We ran r2SCAN+D3(BJ) on AgC4N3 (Ima2) and found that its unit-cell parameter a is 7.844 Å, its b-axis lattice constant is 9.505 Å, its lattice parameter c is 6.384 Å, its calculated density is 2.762 g cm⁻³ and its mean distance to the closest neighbouring atom is 1.312 Å. As measured, AgC4N3 (Ima2) has a = 8.064, b = 9.777, c = 6.279 Å (single crystal, 100 K, single-crystal X-ray diffraction, on the paper's own axes).
We ran r2SCAN+D3(BJ) on C<sub>7</sub>H<sub>5</sub>Br<sub>2</sub>NO<sub>2</sub> (P-1) (-3% uniaxial strain along [001]) and found that its unit-cell parameter a is 4.406 Å, its b-axis lattice constant is 8.686 Å, its lattice parameter c is 11.35 Å, its calculated density is 2.408 g cm⁻³, its mean distance to the closest neighbouring atom is 1.237 Å and its shortest H nearest-neighbour distance is 0.978 Å. When C7H5Br2NO2 (P-1) is measured, a = 4.259, b = 8.674, c = 12.083 Å (single crystal, 293 K, single-crystal X-ray diffraction, on the paper's own axes).
We ran DFT-r2SCAN on B<sub>4</sub>PAsSb<sub>2</sub> (Amm2) and found that its unit-cell parameter a is 3.498 Å, its b-axis lattice constant is 6.996 Å, its lattice parameter c is 9.983 Å, its calculated density is 5.338 g cm⁻³ and its mean distance to the closest neighbouring atom is 2.088 Å.
When ordered SnS<sub>0.4</sub>Se<sub>0.4</sub>Te<sub>0.2</sub> (R3m) is calculated with DFT-HSE06, the unit-cell parameter a is 4.223 Å, the lattice parameter c is 53.16 Å, the calculated density is 5.723 g cm⁻³, the mean distance to the closest neighbouring atom is 2.870 Å, the shortest S nearest-neighbour distance is 2.795 Å and the maximum first-shell S–neighbour separation r<sub>max</sub> is 3.117 Å.